{"compound": "orthorhombic Cs₂Pt₃S₄", "space_group": "Fmmm", "method": "DFT (PBEsol)", "one-third of the trace of the high-frequency dielectric tensor": 6.330, "n_avg (long-wavelength limit, mean over directions)": 2.516}
{"compound": "monoclinic Se₂S", "space_group": "C2", "method": "PBE+D3(BJ)", "remark": "doubtful: the cell and its end members may not have kept one structure", "mixing enthalpy (reference states: S and Se, both in space group P3121) [meV/atom]": 24.54}
{"compound": "SiO2", "space_group": "Pna21", "system": "(100) surface, 10.2 Å film", "method": "PBE+D3(BJ)", "ionization potential (IP) [eV]": 6.88, "observed": "SiO2 (amorphous): ionisation energy = 9.4 eV"}
{"compound": "orthorhombic CsI₃(010) slab", "space_group": "Pnma", "system": "10.2-Å-thick slab", "method": "SCAN", "remark": "doubtful: it includes the strain energy of another functional's geometry", "surface energy γ [J m⁻²]": 0.08}
{"compound": "HfZrO4", "space_group": "P21/m", "system": "(010) surface, 7.2 Å film", "method": "DFT (PBE)", "electron affinity [eV]": 2.31}
{"compound": "cubic SrPtSi", "space_group": "P2₁3", "system": "neutral silicon monovacancy (V_Si), 24 atoms/cell", "method": "DFT (PBE)", "density of states within about 0.4 eV of the Fermi energy [states/eV per atom]": 0.420}
{"compound": "trigonal SrMg₂N₂(112̄0) slab", "space_group": "P3̄m1", "system": "7.3-Å-thick slab", "method": "DFT (PBE)", "electron affinity [eV]": 2.70}
{"compound": "triclinic Ti₆CN₅", "space_group": "P1̄", "system": "oxygen substitutional on nitrogen (O_N) (site 1 of 3), 1 out of 10", "method": "DFT-LDA", "remark": "doubtful: it includes the strain energy of another functional's geometry", "energy of substitution [eV]": -1.44}
{"compound": "trigonal In₃P₂Sb(112̄0) slab", "space_group": "P3m1", "system": "6.5-Å-thick slab", "method": "PET-OMAD-S (machine-learned potential)", "surface energy γ [J m⁻²]": 0.55}
{"compound": "orthorhombic Si₂CN₄", "space_group": "Aea2", "system": "neutral nitrogen on the carbon site (N_C), 28 atoms/cell", "method": "HSE06@PBE", "remark": "doubtful", "calculated max. energy gap near EF [eV]": 2.362}
{"compound": "trigonal BaGa₂Au₃", "space_group": "P3̄m1", "method": "PET-OMAD-S (machine-learned potential)", "K0 [GPa]": 69}
{"compound": "güggenite (MgCu₂O₃)", "system": "(100) surface plane, 4.0-Å-thick slab", "method": "DFT-LDA", "remark": "doubtful: it includes the strain energy of another functional's geometry", "surface energy γ [J m⁻²]": 1.47}
{"compound": "orthorhombic BAs", "space_group": "Fmm2", "method": "r2SCAN meta-GGA", "remark": "doubtful: it includes the strain energy of another functional's geometry", "formation enthalpy [eV per atom]": 0.30}
{"compound": "cubic AlSb(110) slab", "space_group": "F4̄3m", "system": "10.9-Å-thick slab", "method": "HSE06+D3(BJ)", "ionization potential (IP) [eV]": 5.27, "observed": "ionisation energy = 5.22 eV ((110) face)"}
{"compound": "ilmenite CdSnO₃(112̄0) slab", "space_group": "R3̄", "system": "5.5-Å-thick slab", "method": "revPBE", "electron affinity [eV]": 4.83}
{"compound": "monoclinic Si₂CGe(010) slab", "space_group": "Cm", "system": "6.9-Å-thick slab", "method": "DFT (PBEsol)", "surface energy γ [J m⁻²]": 0.78}
{"compound": "SrCaZn4P4", "space_group": "C2/m", "system": "(010) surface, 6.0 Å film", "method": "r2SCAN meta-GGA", "ionization potential (IP) [eV]": 4.20}
{"compound": "In₈Te₄Se₃S", "system": "isolated sheet", "method": "DFT (PBEsol)", "remark": "doubtful", "ionization potential (IP) [eV]": 5.24}
{"compound": "HfZrSn₂Se₈", "system": "isolated sheet", "method": "HSE06 hybrid DFT", "remark": "doubtful: the step to a band edge, which was taken from another method's bands, may not hold here", "calculated band-gap energy [eV]": 0.00}
{"compound": "scheelite-type PbWO₄(001) slab", "space_group": "I4₁/a", "system": "11.9-Å-thick slab", "method": "DFT (PBEsol)", "mean NN distance [angstrom]": 1.918, "slab thickness d between the centres of the outermost atoms [angstrom]": 10.64, "shortest nearest-neighbor distance [angstrom]": 1.760}
{"compound": "tetragonal ordered Mg₂Si₀.₅Ge₀.₅(101) slab", "space_group": "P4/mmm", "system": "7.2-Å-thick slab", "method": "DFT-LDA", "mean NN distance [angstrom]": 2.679, "slab thickness d between the centres of the outermost atoms [angstrom]": 5.085, "shortest nearest-neighbor distance [angstrom]": 2.645}
{"compound": "cubic PdSi(001) slab", "space_group": "P2₁3", "system": "7.3-Å-thick slab", "method": "DFT (PBE)", "mean NN distance [angstrom]": 2.480, "slab thickness d between the centres of the outermost atoms [angstrom]": 5.532, "shortest nearest-neighbor distance [angstrom]": 2.431}
{"compound": "orthorhombic ordered ZnS₀.₈Se₀.₂", "space_group": "Imm2", "method": "HSE06@PBE", "calculated band-gap energy [eV]": 2.93}
{"compound": "hexagonal TaWS₄", "space_group": "P6̄m2", "system": "neutral tungsten monovacancy (V_W), supercell size: 24 atoms, reference: pure elements", "method": "MACE-MPA-0 (machine-learned potential)", "remark": "doubtful: it includes the strain energy of another functional's geometry", "defect formation energy [eV]": 4.11}
{"compound": "monoclinic ordered Sc₀.₆In₀.₄N", "space_group": "C2/m", "system": "neutral oxygen at an interstitial site (Oᵢ), supercell size: 30 atoms, reference: pure elements", "method": "DFT (PBE)", "defect formation energy [eV]": 0.80}
{"compound": "PbCdSSe", "space_group": "R3m", "system": "(11-20) surface, 6.3 Å film", "method": "DFT (PBE)", "remark": "doubtful: it includes the strain energy of another functional's geometry", "surface energy γ [J m⁻²]": 0.25}
{"compound": "monoclinic As₂Se₃", "space_group": "P2₁/c", "system": "isolated sheet, thickness of 2 layers", "method": "PBE+D3(BJ)", "mean NN distance [angstrom]": 2.426, "z_max − z_min of the atomic positions [angstrom]": 8.049, "average interlayer distance d [angstrom]": 4.886}
{"compound": "trigonal HfZrSnSe₆", "space_group": "P312", "method": "PET-OMat-S+D3(BJ) (machine-learned potential)", "formation enthalpy [eV per atom]": -0.96}
{"compound": "tetragonal VWFe₄Al₂", "space_group": "P4/mmm", "method": "DFT (PBEsol)", "lattice parameter a [angstrom]": 4.043, "lattice parameter c [angstrom]": 5.718}
{"compound": "rhombohedral MgZn₄SSe₄(112̄0) slab", "space_group": "R3m", "system": "6.0-Å-thick slab", "method": "HSE06 hybrid DFT", "ionization potential (IP) [eV]": 6.37}
{"compound": "WMoSeTe3", "space_group": "P3m1", "system": "Br substituting for Se, 1 in 4", "method": "optB88-vdW", "remark": "doubtful: it includes the strain energy of another functional's geometry", "energy of substitution [eV]": 0.63}
{"compound": "monoclinic CuInF₄", "space_group": "C2/m", "system": "tin substitutional on indium (Sn_In), 1 out of 5", "method": "DFT (PBEsol)", "energy of substitution [eV]": 0.08}